DFT results

## BaRhIn2 (Cmcm)
r²SCAN+rVV10 results
density: 7.64 g/cm³
energy above competing phases: -19 meV/atom
cohesive energy: 3.93 eV/atom
states at Fermi level: 0.42 per eV per atom

## Na7Lu8AuS16 (C2)
hybrid DFT (HSE06) results
net magnetic moment: 0.00 μB/atom

## CaCo2Ge2 (I4/mmm)
r²SCAN+rVV10 results
formation energy: -0.41 eV/atom

## Ga27SbAs26 (F-43m)
DFT (r2SCAN) results
net magnetic moment: 0.00 μB/atom

## hexagonal GaN, vanadium incorporated on the Ga sublattice
the study of a defect (r²SCAN, against HSE06's band edges) results
defect's formation energy in mid-gap, under the growth that favours it: 0.97 eV

## ScAuAl (P-62c)
DFT (r2SCAN) results
bulk modulus: 113 GPa

## SrAlGeH (P3m1)
r²SCAN+rVV10 results
formation energy: -0.63 eV/atom

## Lu2Ir2Al (Immm)
DFT (r2SCAN) results
density: 13.21 g/cm³
energy above competing phases: -14 meV/atom
cohesive energy: 6.35 eV/atom
states at Fermi level: 0.38 per eV per atom

## ScAu2 (I4/mmm)
DFT (r2SCAN) results
formation energy: -0.87 eV/atom
observed: formation enthalpy -250.2 kJ/mol (high-temperature direct synthesis calorimetry)

## Tl2WO4 (P-3m1)
DFT (r2SCAN) results
net magnetic moment: 0.00 μB/atom

## La3PbO (Pm-3m), (221) surface
r²SCAN+rVV10 results
surface energy: 1.09 J/m2

## LiIrIn2 (Fm-3m)
DFT (r2SCAN) results
density: 10.47 g/cm³
energy above competing phases: -18 meV/atom
cohesive energy: 3.78 eV/atom
states at Fermi level: 0.35 per eV per atom

## Sr2AgO2Br (R-3m)
r²SCAN+rVV10 results
bulk modulus: 56 GPa

## Cu26Sb (Fm-3m)
DFT (r2SCAN) results
net magnetic moment: 0.00 μB/atom

## (111)-oriented CeMg2Ge2 surface (P4/mmm)
DFT (r2SCAN) results
work function: 3.86 eV

## Ti3SnC (Pm-3m), no spin
r²SCAN+rVV10 results
formation energy: -0.67 eV/atom

## Zn16S15Cl (I-43m)
DFT (r2SCAN) results
formation energy: -0.92 eV/atom

## D022 TaNi3 (I4/mmm), (112) surface, no spin
r²SCAN+rVV10 results
work function: 5.02 eV

## Sr2AgO2Cl (R-3m)
r²SCAN+rVV10 results
shear modulus: 18 GPa
Young's modulus: 50 GPa

## FeGa3 (P4_2/mnm)
DFT (r2SCAN) results
net magnetic moment: 0.00 μB/atom

## LaSiBr (P-3m1)
r²SCAN+rVV10 results
barrier to sliding: 1.27 meV/Å²
barrier to sliding, at the harder gap if there are two: 1.27 meV/Å²

## Y2SnTe (P4/mmm)
r²SCAN+rVV10 results
net magnetic moment: 0.00 μB/atom

## CeOs2B2 (Fddd), (111) surface
r²SCAN+rVV10 results
work function: 3.18 eV

## Sc2Au3 (I4/mmm)
DFT (r2SCAN) results
bulk modulus: 123 GPa

## (001)-oriented SrIr2Ge2 surface (I4/mmm)
r²SCAN+rVV10 results
surface energy: 1.18 J/m2

## Na7Lu8PtS16 (P1)
hybrid DFT (HSE06) results
density: 5.36 g/cm³
energy above competing phases: 62 meV/atom

## Cu26Pb (Fm-3m)
DFT (r2SCAN) results
formation energy: 0.06 eV/atom

## wurtzite AlN, C incorporated on the N sublattice
r²SCAN, against HSE06's band edges results
defect's donor level, below the conduction-band bottom: 4.67 eV
defect's acceptor level, above the valence-band top: 1.89 eV
defect's deepest level, from the nearer band edge: 1.89 eV

## M'-YTaO4 (P2/c)
DFT (r2SCAN) results
formation energy: -3.57 eV/atom
observed: formation enthalpy -2067 kJ/mol (M' monoclinic, powder, 298 K, oxide melt solution calorimetry with literature oxide enthalpies)

## tetragonal Mo2B (I4/mcm), (112) surface
r²SCAN+rVV10 results
surface energy: 3.61 J/m2

## Mg26MnO27 (Fm-3m)
hybrid DFT (HSE06) results
calculated band gap: 4.48 eV

## LiRhGa2 (Fm-3m)
r²SCAN+rVV10 results
formation energy: -0.57 eV/atom